Calculations on B2CaGa2O7 [R32, no. 155] with DFT (r2SCAN) yield a mean electronic permittivity of 2.58.

With DFT (r2SCAN), we obtain for O4TiZr [P2/c, no. 13] a mean electronic permittivity of 5.70, a mean static permittivity of 27.4, a mean polar phonon of 82 meV and a mean phonon of 49 meV. When O4TiZr (phase not stated) is measured, the static permittivity is 39 (ceramic, cation-ordered, at 8.6 GHz).

With r2SCAN+rVV10 and r2SCAN, we obtain for CuIn3P2Te2 [P-4m2, no. 115] a mean electronic permittivity of 11.34.

Calculations on As2Ba3Sb4Sr3 [P-62m, no. 189] with r2SCAN+rVV10 and r2SCAN yield a mean electronic permittivity of 9.70.

With r2SCAN+rVV10 and r2SCAN, we obtain for HgTe2Zn [Pmn21, no. 31] a mean electronic permittivity of 9.89.

Calculations on Ag7F31Zr6 [R-3, no. 148] with DFT (r2SCAN) yield a mean electronic permittivity of 2.93.

With r2SCAN+rVV10 and r2SCAN, we obtain for Sb2SnTe4 [R-3m, no. 166] a mean electronic permittivity of 41.07.

Calculations on Ag2In2STe3 [C2, no. 5] with r2SCAN+rVV10 and r2SCAN yield a mean electronic permittivity of 9.05.

With DFT (r2SCAN), we obtain for cubic ClO4Rb [F-43m, no. 216] a mean electronic permittivity of 2.07.

With r2SCAN+rVV10 and r2SCAN, we obtain for As4Cd2GeSi [I-4, no. 82] a mean electronic permittivity of 12.63.

Calculations on CdHgS2 [P3m1, no. 156] with r2SCAN+rVV10 and r2SCAN yield a mean electronic permittivity of 7.25.

With DFT (r2SCAN), we obtain for chalcopyrite CuInS2 [I-42d, no. 122] a mean electronic permittivity of 9.19. In the lab, it shows an electronic permittivity of 6.3 (298 K, from refractive index squared).

With r2SCAN+rVV10 and r2SCAN, we obtain for Th3As4 [I-43d] a mean electronic permittivity of 19.94.

Calculations on O2Te [Pmc21, no. 26] with r2SCAN+rVV10 and r2SCAN yield a mean electronic permittivity of 4.78. In experiments on O2Te (alpha, tetragonal paratellurite, P41212), the electronic permittivity is 5.38 (single crystal, along c, 300 K, FT-IR reflectance).

With DFT (r2SCAN), we obtain for B2H8LiRb [Cmc21, no. 36] a mean electronic permittivity of 2.44.

With DFT (r2SCAN), we obtain for KO4PZn [Pna21, no. 33] a mean electronic permittivity of 2.49.